## orthorhombic BaThBr6 (Pmma, no. 51), neutral vacant Br site (Va_Br) (7-fold site), 32-atom supercell
rVV10 results
average outward displacement of the defect's nearest neighbors: -0.013 angstrom
largest displacement of a host atom: 0.461 angstrom

## Al5Ga3Te4Se4, neutral Ga on the Se site (Ga_Se) (site 1 of 3) in a sheet, 32-atom supercell
DFT (PBE) results
remark: doubtful
WF: 4.17 eV

## zincblende MgO, neutral interstitial H (H_i), 32-atom simulation cell, O-rich chemical potentials
rSCAN results
remark: doubtful: it includes the strain energy of another functional's geometry
E_form: 3.01 eV

## orthorhombic NbMoS4 (Pmma, no. 51), 2D form, layer count 1
PBE+D2 results
calculated band gap: 0.00 eV

## orthorhombic SiSn (Imm2, no. 44), neutral Si on the Sn site (Si_Sn) (site 2 of 3), 30-atom simulation cell, Si-rich chemical potentials
PET-OMAD-S (machine-learned potential) results
E_form: 0.19 eV

## white tin (Sn)
PET-OMAD-S (machine-learned potential) results
average volume per atom: 26.8 Å³/atom
experiment: volume = 27.05 Å³/atom (diffraction)

## Sn7Si5 (P3m1), Al substituting for Sn (site 6 of 7), 4.76% Al
DFT (PBE) results
N(E) within ~0.4 eV of EF: 0.183 states/eV per atom

## D019 Mg3Sn
PET-OMat-S (machine-learned potential) results
G_VRH: 14.18 GPa
Young's modulus (Voigt–Reuss–Hill average): 38.19 GPa
elastic stiffness constant C11: 64.14 GPa
elastic stiffness constant C12: 34.55 GPa
elastic stiffness constant C13: 27.63 GPa
elastic stiffness constant C33: 66.38 GPa

## HfTiSi4 (Amm2)
PET-MAD-S 1.6 (machine-learned potential) results
remark: without LO-TO splitting
highest optical phonon frequency at Γ: 459 cm⁻¹

## rhombohedral Si3C (R-3m, no. 166), C-site S (S_C), substituted fraction x = 1/8
DFT (r2SCAN) results
remark: doubtful: the cell, or its vacuum, may be too small for this result
mean distance between the dopant and its 4 nearest neighbours: 2.525 angstrom

## diamond cubic Si(001) surface, film thickness: 5.4 Å, termination: H
DFT (LDA) results
calculated band gap: 1.89 eV
experiment: bulk Si (diamond cubic, Fd-3m): band gap = 1.12 eV (300 K, absorptance spectroscopy with Tauc analysis)

## tetragonal BaNiS2 (P4/nmm, no. 129)
DFT (r2SCAN) results
N(E) within ~0.2 eV of EF: 0.378 states/eV per atom